{"compound": "SnNCl", "space_group": "#156", "system": "under uniaxial strain of -3% in the [1-100] direction, other dimensions fixed", "method": "LDA (VWN)", "calculated VBM–CBM gap [eV]": 0.94}
{"compound": "Ba3Zr2S7", "space_group": "#139", "method": "LAK", "calculated VBM–CBM gap [eV]": 0.97, "experiment": "Ba3Zr2S7 (P42/mnm): band gap 1.28 eV (single crystal, 295 K, photoluminescence peak)"}
{"compound": "pyrite-type PdS2", "space_group": "Pa-3", "method": "SCAN", "calculated VBM–CBM gap [eV]": 0.00, "experiment": "PdS2 (Pbca): band gap 0.8 eV (powder, upper end of quoted experimental range 0.7-0.8 eV)"}
{"compound": "Ru4CSi3", "space_group": "#146", "method": "B3PW91", "remark": "doubtful: the step to a band edge, which was taken from another method's bands, may not hold here", "calculated VBM–CBM gap [eV]": 1.06}
{"compound": "Pb2LaNbO6", "space_group": "Pmm2", "system": "-3% uniaxial strain along [001]", "method": "PBEsol", "calculated VBM–CBM gap [eV]": 1.73}
{"compound": "TiSi2O6", "space_group": "#21", "system": "(001)-plane biaxial strain: +1%", "method": "PBE0", "calculated VBM–CBM gap [eV]": 6.56}
{"compound": "TiTaS2Te2", "space_group": "#187", "system": "at 1 GPa", "method": "rev-vdW-DF2", "calculated VBM–CBM gap [eV]": 0.00}
{"compound": "GeSSe", "system": "freestanding sheet, constrained to the TiSSe lattice", "method": "LDA", "calculated VBM–CBM gap [eV]": 0.00}
{"compound": "In5Cl9", "space_group": "#167", "method": "HSE06", "calculated VBM–CBM gap [eV]": 3.63}
{"compound": "C54 RuAl2", "method": "HSE06", "calculated VBM–CBM gap [eV]": 0.58, "experiment": "band gap 0.3 eV (polycrystal, 95% dense, Arrhenius fit of resistivity above 500 K)"}
{"compound": "Li8ZrO6", "space_group": "#148", "method": "PBE", "calculated VBM–CBM gap [eV]": 5.03}
{"compound": "fluorite-type SnO2", "method": "PBE", "calculated VBM–CBM gap [eV]": 0.24, "experiment": "SnO2 (tetragonal, P42/mnm): band gap 3.6 eV"}
{"compound": "Cu2Se", "space_group": "Pn-3m", "system": "at 1.5 GPa", "method": "PBEsol+D3", "calculated VBM–CBM gap [eV]": 1.67, "experiment": "Cu2Se (α, Fm-3m) at ambient pressure: band gap 1.25 eV"}
{"compound": "TaNbCo6", "space_group": "P-6m2", "method": "WC", "calculated VBM–CBM gap [eV]": 0.00}
{"compound": "CdSiAs2", "space_group": "#160", "system": "(0001)-plane biaxial strain: +2.4%", "method": "PBE", "calculated VBM–CBM gap [eV]": 0.00, "experiment": "unstrained CdSiAs2 (chalcopyrite, I-42d): band gap 1.55 eV (at Γ)"}
{"compound": "PbZnSSe", "space_group": "#156", "system": "ε_[1-100] = +1.5%, uniaxial", "method": "PBE+D3(BJ)", "calculated VBM–CBM gap [eV]": 0.22}